DFT results

crystal & symmetry & functional & remark & volume [Å³/atom] & experimental value \\
\hline
MgSO$_4$ & Cmcm & MACE-MPA-0 (machine-learned potential) & - & 12.3 & volume = 10.96 Å³/atom (4 K, diffraction) \\
ZrGe$_2$O$_6$ & C222 & MACE-MPA-0 (machine-learned potential) & - & 19.9 & - \\
Zr3Si3N8 & R-3m & revPBE & - & 11.2 & - \\
LaScNb2O8 & I-4 & PBE & - & 12.8 & - \\
Cu$_3$TaSe$_2$S$_2$ & Cmm2 & PBEsol & - & 20.9 & - \\
YSc$_2$Al$_3$N$_6$ & Cm & r2SCAN & - & 11.0 & - \\
NbSe$_2$Br$_2$ & C2/m & PET-OMAD-S+D3(BJ) (machine-learned potential) & - & 22.9 & volume = 25.58 Å³/atom (293 K, diffraction) \\
PtAl$_7$ & Fmmm & PBEsol & - & 15.5 & - \\
ordered Zr$_{0.5}$Ti$_{0.5}$O$_2$ & P2$_1$2$_1$2 & PBE & - & 11.6 & - \\
Pb3SSeTe & P3m1 & PET-MAD-S 1.6 (machine-learned potential) & - & 30.4 & - \\
Cu$_4$Al$_3$ & R-3m & PET-OMat-S (machine-learned potential) & - & 13.6 & - \\
NaTl-type LiZn & - & PBEsol & - & 14.0 & volume = 15.14 Å³/atom (diffraction) \\
α-GeSe & Pnma & LDA & - & 21.3 & volume = 22.57 Å³/atom (diffraction) \\
CoPtSi$_2$ & Pmn2$_1$ & PBEsol & - & 13.2 & - \\
Zn4TeSSe2 & Pm & MACE-MPA-0 (machine-learned potential) & - & 24.2 & - \\
ZnHgSeTe & R3m & PET-OMAD-S (machine-learned potential) & - & 28.3 & - \\
BiSb$_3$S$_6$ & Cm & PET-OMAD-S+D3(BJ) (machine-learned potential) & doubtful: it relaxed to a cell whose proportions differ from the given one's by over 8% & 22.0 & - \\
Te & Pm-3m & SevenNet-l3i5 (machine-learned potential) & - & 32.7 & Te (P3121): volume = 33.94 Å³/atom (diffraction) \\
WMoGeSi$_3$ & Amm2 & SevenNet-l3i5 (machine-learned potential) & - & 14.1 & - \\
InGa5AsSb5 & Cm & r2SCAN & - & 28.8 & - \\
SnCdSeTe & R3m & PET-OMat-S (machine-learned potential) & - & 28.5 & - \\
Hf$_3$Ru$_3$BiAs$_2$ & P3 & PBEsol & - & 17.1 & - \\
Na3AgGe2S6 & P1 & MACE-MPA-0 (machine-learned potential) & - & 25.0 & - \\
AgAlTe2 & I-42d & LDA & - & 29.0 & volume = 29.31 Å³/atom (diffraction) \\
Co$_3$Ag & I4/mmm & MACE-MPA-0 (machine-learned potential) & - & 12.7 & - \\
MoAg & P2$_1$/m & PBEsol & - & 16.0 & - \\
Ti2WNbSi4 & Pmm2 & vdW-DF-C09 & - & 14.9 & - \\
In4AlAs5 & Cm & PET-OMat-S (machine-learned potential) & - & 28.3 & - \\
PdBiSb & P-1 & PBE & - & 24.9 & - \\
RuNiGe2 & P21 & MACE-MPA-0 (machine-learned potential) & - & 13.7 & - \\
ScGaZnO$_4$ & R3m & MACE-MPA-0 (machine-learned potential) & - & 11.7 & - \\
InCl & P2$_1$/m & PET-OMAD-S (machine-learned potential) & - & 27.7 & InCl (P213): volume = 29.56 Å³/atom (diffraction) \\